DFT results

TaNb$_{4}$Mo [Cmmm, no. 65] by DFT (PBEsol) => V/N 17.1 Å³ per atom
AuCu$_{5}$Sn$_{2}$ [I4/mmm, no. 139] by DFT (PBEsol) => V/N 14.7 Å³ per atom
SrAgBi [I41md] by HISS => V/N 31.8 Å³ per atom [experiment: SrAgBi (P63/mmc): volume = 29.10 Å³/atom (diffraction)]
HfMo2N [Cmmm] by DFT (PBEsol) => V/N 14.2 Å³ per atom
ZrCuSiP [P4/nmm, no. 129] by r²SCAN+rVV10 => V/N 15.1 Å³ per atom
Fe$_{2}$CrCSn [P4/mmm, no. 123] by DFT (PBEsol) => V/N 11.3 Å³ per atom
ZnTe [P3m1, no. 156] by Stillinger-Weber (force field) => V/N 28.4 Å³ per atom [experiment: ZnTe (F-43m): volume = 28.08 Å³/atom (diffraction)]
TiWCu [P4/nmm, no. 129], +1.2% biaxial strain in the (110) plane by EAM (force field) => V/N 15.6 Å³ per atom
TiSn$_{3}$Se$_{8}$ [P2/m, no. 10] by rVV10 => V/N 25.9 Å³ per atom
HfSi$_{5}$C$_{6}$ [R3, no. 146], -3% biaxial strain in the (0001) plane by CHGNet 0.3.0 (machine-learned potential) => V/N 10.8 Å³ per atom
Cs1 K1 Li1 Te4 V1 [No. 82] by DFT (PBEsol) => V/N 37.3 Å³ per atom
PdSeO$_{3}$ [P2$_{1}$/m, no. 11], -1.6% biaxial strain in the (001) plane by DFT (LDA) => V/N 13.9 Å³ per atom [experiment: unstrained PdSeO3 (P21/m): volume = 15.14 Å³/atom (193 K, diffraction)]
AgPd [P4/mmm, no. 123], 3 + 3 superlattice by EAM (force field) => V/N 15.9 Å³ per atom
Mg$_{3}$PCl$_{3}$ [Pm, no. 6] by DFT (r2SCAN) => V/N 27.3 Å³ per atom
CuAgHgSnS$_{4}$ [I-4, no. 82] by BEEF-vdW => V/N 24.3 Å³ per atom
C$_{7}$Si [R3m, no. 160] by r²SCAN+SOC => V/N 6.8 Å³ per atom
Nb$_{2}$Ru [P-3m1, no. 164], at 8 GPa by DFT (PBEsol) => V/N 15.5 Å³ per atom
TaVWRu [P4mm, no. 99] by MACE-MPA-0 (machine-learned potential) => V/N 15.5 Å³ per atom
RbNaBr2 [R-3m] by r²SCAN0+SOC => V/N 33.1 Å³ per atom
TiPdAu$_{2}$ [Pmmn, no. 59] by EAM (force field) => V/N 16.9 Å³ per atom
Sn3S4Se2 [C2/m] by r²SCAN+D3(BJ) => V/N 24.3 Å³ per atom
TiRh$_{2}$Ga [I4/mmm, no. 139] by mBEEF => V/N 13.9 Å³ per atom
Al$_{5}$P$_{3}$As$_{2}$ [I-4m2, no. 119] by DFT (LDA) => V/N 21.1 Å³ per atom
tetradymite-type Bi$_{2}$Se$_{2}$Te, +0.75% biaxial strain in the (0001) plane by DFT (LDA) => V/N 29.2 Å³ per atom [experiment: unstrained Bi2Se2Te (R-3m): volume = 29.43 Å³/atom (diffraction)]
Ac$_{2}$SeSBr$_{2}$ [P-4m2, no. 115] by PET-OMat-S (machine-learned potential) => V/N 33.5 Å³ per atom
TiCr$_{5}$ [C2/m, no. 12] by r²SCAN+rVV10 => V/N 11.9 Å³ per atom
Nb$_{5}$Cr [Cmmm, no. 65], -3.6% biaxial strain in the (010) plane by DFT (r2SCAN) => V/N 16.7 Å³ per atom
Li3BrICl [Cc], +0.75% biaxial strain in the (100) plane by PET-OMAD-S (machine-learned potential) => V/N 25.3 Å³ per atom
HfCoNiSi$_{3}$ [R3m, no. 160] by PET-OMAD-S (machine-learned potential) => V/N 14.3 Å³ per atom
CdHOBr [P6$_{3}$mc, no. 186], +1.5% biaxial strain in the (0001) plane by DFT (r2SCAN) => V/N 16.6 Å³ per atom
LaYCN$_{2}$O$_{2}$ [P3m1, no. 156] by DFT (LDA) => V/N 14.7 Å³ per atom
NaTi$_{2}$BiO$_{6}$ [R3, no. 146] by MACE-MPA-0 (machine-learned potential) => V/N 12.1 Å³ per atom